Simulation summary

RbMnSb (space group P4/nmm, No. 129) (under biaxial strain of +1.5% in the (001) plane) was studied in DFT-PBEsol, where its mean atomic volume equals 30.1 Å^3/atom. In the lab, unstrained RbMnSb (P4/nmm) shows a volume of 31.60 Å³/atom (diffraction). ordered PbGe0.5Sn0.5 (space group P3m1, No. 156) was studied in DFT (LDA), where its mean atomic volume equals 34.0 Å^3/atom. CsPbSnBr5 (space group Fmmm, No. 69) was studied in DFT-PBE, where its mean atomic volume equals 37.2 Å^3/atom. La3Co2 (space group R-3, No. 148) was studied in PET-OMat-S (machine-learned potential), where its mean atomic volume equals 24.8 Å^3/atom. Within DFT-r2SCAN, ScGaAl2N4 (space group Pm, No. 6) (under biaxial strain of +4.5% in the (010) plane) is found to have a mean atomic volume of 12.4 Å^3/atom. Cd2HgZn3Te6 (space group P3m1, No. 156) (P3m1 atomic arrangement with 40% mixed pairs) was studied in DFT-PBEsol, where its mean atomic volume equals 31.1 Å^3/atom. cubic Laves phase ZrMo2 (-1.6% uniaxial deformation along [110]) was studied in DFT-r2SCAN, where its mean atomic volume equals 18.2 Å^3/atom. Experimentally, unstrained ZrMo2 (Fd-3m) has a volume of 18.15 Å³/atom (diffraction). Within SevenNet-0 (machine-learned potential), MnPdAs (space group P-62m) is found to have a mean atomic volume of 16.1 Å^3/atom. Within EAM (force field), CoNi3 (space group I4/mmm, No. 139) is found to have a mean atomic volume of 11.0 Å^3/atom. Within rVV10, 1T-tin diselenide (space group P-3m1, No. 164) is found to have a mean atomic volume of 27.0 Å^3/atom. Measurements on it find a volume of 25.74 Å³/atom (diffraction). InAl5N6 (space group P3m1, No. 156) (under biaxial strain of -0.8% in the (0001) plane) was studied in DFT (LDA), where its mean atomic volume equals 10.9 Å^3/atom. Within MEAM (force field), α-cobalt (under biaxial strain of -3% in the (0001) plane) is found to have a mean atomic volume of 10.6 Å^3/atom. When unstrained Co (P63/mmc) is measured, the volume is 11.08 Å³/atom (diffraction). Within PBE+D3(BJ), ordered MoS1.5Se0.5 (space group P3m1, No. 156) is found to have a mean atomic volume of 17.8 Å^3/atom. ordered NiSi0.25Ge0.75 (space group Pm, No. 6) (under biaxial strain of -1.6% in the (100) plane) was studied in DFT (LDA), where its mean atomic volume equals 12.4 Å^3/atom. Within MACE-MPA-0 (machine-learned potential), Ag2ZrWS6 (space group R3, No. 146) is found to have a mean atomic volume of 20.7 Å^3/atom. CdZnSSe (space group R3m) (+0.5% biaxial strain in the (0001) plane) was studied in DFT-PBEsol, where its mean atomic volume equals 23.6 Å^3/atom. Within DFT-PBEsol, In3As2Sb (space group Cm, No. 8) (Cm atomic arrangement with 44% mixed pairs) is found to have a mean atomic volume of 30.3 Å^3/atom. Within DFT-PBE, ordered Zr0.5Ti0.5S2 (space group P-4m2, No. 115) is found to have a mean atomic volume of 19.6 Å^3/atom. Within DFT (LDA), RbNa5S6 (space group Amm2, No. 38) is found to have a mean atomic volume of 22.7 Å^3/atom. In3Ga3PAs5 (space group Pmm2) (+0.75% uniaxial strain along [001]) was studied in PET-OMat-S (machine-learned potential), where its mean atomic volume equals 26.2 Å^3/atom. Within DFT-PBEsol, lutetium nickel borocarbide (LuNi2B2C) (space group I4/mmm, No. 139) is found to have a mean atomic volume of 10.3 Å^3/atom. Within PBE+rVV10L, BaSrZr2Te6 (space group P-6m2, No. 187) is found to have a mean atomic volume of 33.6 Å^3/atom. Within PET-OMAD-S (machine-learned potential), Ga6InAlN8 (space group P-42m, No. 111) (under biaxial strain of +1% in the (001) plane) is found to have a mean atomic volume of 11.8 Å^3/atom. Within PET-OMAD-S (machine-learned potential), BeGeAs2 (space group P3m1, No. 156) is found to have a mean atomic volume of 19.7 Å^3/atom. ordered Ga0.75Al0.25As (space group P3m1, No. 156) was studied in GFN1-xTB (tight binding), where its mean atomic volume equals 23.4 Å^3/atom. kyanite (Al2SiO5) was studied in DFT-r2SCAN, where its mean atomic volume equals 9.2 Å^3/atom. When it is measured, the volume is 9.14 Å³/atom (diffraction). Within DFT-PBEsol, cubic gallium antimonide is found to have a mean atomic volume of 28.5 Å^3/atom. Within BKS (force field), silica (SiO2) (space group C2/c, No. 15) (remark: doubtful: it relaxed to a cell whose proportions differ from the given one's by over 8%) is found to have a mean atomic volume of 13.2 Å^3/atom. In the lab, it shows a volume of 17.22 Å³/atom (diffraction). Within PET-OMAD-S (machine-learned potential), ZnZrH6 (space group R-3m) (at 10 GPa) is found to have a mean atomic volume of 6.1 Å^3/atom. Within AM05, calcite-type indium borate is found to have a mean atomic volume of 10.7 Å^3/atom. In experiments on it, the volume is 10.36 Å³/atom (296 K, diffraction). Within CHGNet 0.3.0 (machine-learned potential), Ti3CrCN3 (space group Cm) (-3% uniaxial strain along [001]) is found to have a mean atomic volume of 9.4 Å^3/atom. ordered Sn0.5Ge0.5O2 (space group Cmmm, No. 65) (+1.5% uniaxial deformation along [100]) was studied in DFT-PBE, where its mean atomic volume equals 11.3 Å^3/atom.